Calculated properties

With MACE-MPA-0 (machine-learned potential), we obtain for Eu3HgSTe3 in R3m an energy of formation of -1.3 eV per atom. Calculations on TiNi3 in Pmmn with DFT (LDA) (remark: doubtful: it includes the strain energy of another functional's geometry) yield an energy of formation of -0.5 eV per atom. Measurements on TiNi3 (hexagonal, P63/mmc) find a formation enthalpy of -33.5 kcal/mol (298 K). With r2SCAN+rVV10, we obtain for In7P4As3 in R3m (R3m order with 29% unlike pairs) a hole mass (harmonic mean over directions) of 0.115 m_e. Calculations on Rn in P6_3/mmc with rVV10 yield a hole mass (harmonic mean over directions) of 0.919 m_e. With DFT (LDA), we obtain for ScSiTe3 in P-31m a bulk modulus of 29 GPa. With PET-OMat-S (machine-learned potential), we obtain for Zn3STe2 in P1 a bulk modulus of 51 GPa. With MS0, we obtain for Ag4In4S6TeSe in P1 a mean electron mass of 0.10 electron masses. With PBEsol+DMFT, we obtain for FeCo2Ni in I4/mmm a largest lasting moment of a d shell in the paramagnet of 1.820 μB and a largest instantaneous moment of a d shell of 2.376 μB. With PET-OMAD-S (machine-learned potential), we obtain for SrCrO4 (strontium chromate) in Pnma a volume of 14 Å³ per atom. In experiments on SrCrO4 (P21/c), the volume is 14.26 Å³/atom (diffraction). With DFT (r2SCAN), we obtain for FePdNi6 in P4/mmm a net moment of 1.0 μB per atom. With r2SCAN+D3(BJ)+SOC, we obtain for C6H3I3 in C2/c a hole mass (harmonic mean over directions) of 1.428 m_e. Calculations on In3PtAu2 in P4/mmm (on the lattice of Mg3PtAu2) with HSE03 yield a calculated band gap of 0.0 eV. Calculations on C6H6In2F2O4 in P-1 (at 1 GPa) with HSE06+D3 yield a volume of 11 Å³ per atom. With r2SCAN+rVV10, we obtain for C5OsSe5 in C2/c (on the lattice of C5FeSe5) a calculated smallest direct gap of 1.322 eV. With HSE12, we obtain for Ta2Nb2Ir5 in Immm a calculated band gap of 0.0 eV. With vdW-DF-C09, we obtain for Al4AsSb3 in I-42m a hole mass (harmonic mean over directions) of 0.190 m_e, a shear modulus (Hill average) of 30.86 GPa, a Young's modulus (Hill average) of 78.55 GPa, an elastic constant C11 of 85.66 GPa and an elastic constant C12 of 43.55 GPa. With DFT (r2SCAN), we obtain for Be2CdZn2Se5 in I-4m2 a density of 5.063 g/cm³, a mean distance to the nearest neighbour of 2.378 Å, a lattice constant a of 3.892 Å, a lattice constant c of 28.42 Å and a mean distance from the Be site to its 4 nearest neighbours of 2.293 Å. With DFT (r2SCAN), we obtain for Nb3MoAl4 in Fmm2 a density of states within about 0.4 eV of the Fermi level of 0.648 states/eV per atom. With hybrid DFT (HSE06), we obtain for Ti2Pt2InSb in I-42d (-1.2% biaxial strain in the (001) plane) a calculated band gap of 1.3 eV. With DD-RSH-CAM, we obtain for C4H8N10O8 in P-1 (at 3 GPa) a calculated band gap of 5.2 eV. Calculations on C12H4I4Se2S4 in P-1 (at 4 GPa) with rVV10 yield a volume of 15 Å³ per atom. With BLYP, we obtain for SnNi4S4 in I-42m (remark: doubtful: it includes the strain energy of another functional's geometry) an energy of formation of 0.0 eV per atom. With DFT (r2SCAN), we obtain for ramsdellite-type titanium dioxide (-1% biaxial strain in the (100) plane) an energy relative to the unstrained cell of 1.818 meV/atom and a mean in-plane stress, positive in tension of -2.590 GPa. Calculations on WNi8 in I4/mmm with MACE-MPA-0 (machine-learned potential) yield a lowest optical phonon at the zone centre (negative if imaginary) of 124.2 cm⁻¹.